Simulation summary

## CSi (P3m1, #156)
DFT-PBE results
remark: without LO-TO splitting
highest phonon wavenumber at q = 0 (without LO–TO splitting): 887 cm-1
measured: CSi (3-layer polytype, F-43m): highest zone-centre phonon = 795 cm⁻¹ (Raman)

## rock-salt LaTe, (110) biaxial strain, ε = +0.75%
DFT-PBEsol results
theoretical VBM–CBM gap: 0.0 eV
measured: unstrained LaTe (NaCl type, Fm-3m): band gap = 0 eV (a metal, no gap)

## BiKLi6O6 (R-3m, #166), under uniaxial strain of +1% in the [1-100] direction
DFT-PBE results
static dielectric constant: 11

## AlC2Ga2 (I4/mmm, #139)
DFT-PBEsol results
crystal density: 5.293 g cm⁻³
average nearest-neighbour interatomic distance: 2.048 angstrom
unit-cell edge length a: 3.084 angstrom
unit cell dimension c: 12.56 angstrom
average nearest-neighbor distance at the 2-coordinate Al site: 1.956 angstrom

## alumotantite (AlO4Ta), (010) biaxial strain, ε = +1%
DFT-PBEsol results
unit-cell edge length a: 4.519 angstrom
b: 11.21 angstrom
unit cell dimension c: 4.815 angstrom
crystal density: 7.406 g cm⁻³
average nearest-neighbour interatomic distance: 1.902 angstrom
minimum first-shell distance around Ta: 1.924 angstrom
measured: AlO4Ta (Pbcn): a = 4.473, b = 11.308, c = 4.775 Å (diffraction, on the paper's own axes); unstrained AlO4Ta (alumotantite, Pbcn): density = 7.47 g/cm³

## C2SiV (P3m1, #156), (0001) biaxial strain, ε = +0.8%
DFT-PBEsol results
average DOS within approximately ±0.2 eV of the Fermi level: 0.404 states/eV per atom
E(ε) − E(0): 1.574 meV/atom
average in-plane normal stress (+ tensile, − compressive): 3.132 GPa

## BeCd4Se2Te3 (Cm, #8), under uniaxial strain of -1% in the [001] direction
DFT-PBEsol results
E(ε) − E(0): 0.311 meV/atom
uniaxial stress σ (positive in tension): -0.315 GPa

## InGaO3 (C2/m)
DFT (LDA) results
remark: doubtful
directionally averaged hole effective mass (harmonic mean): 1.671 m_0

## CdS4Y2 thiospinel, (001) biaxial strain, ε = +0.5%
DFT (LDA) results
remark: doubtful: the differences between the cells may be largely numerical noise or rounding
CBM effective mass: 0.20 m_0

## Ge3N8Si2Sn (Pm, #6), (001) biaxial strain, ε = +2.4%
DFT-PBE results
mean atomic volume: 13 Å³/atom

## B4Fe2NiPt (Pm, #6)
MACE-MPA-0 (machine-learned potential) results
E_f: -0.1 eV atom⁻¹

## AlGaIn3Sb5 (P1, #1), P1 ordering, 47% unlike pairs
DFT-PBE results
mean atomic volume: 34 Å³/atom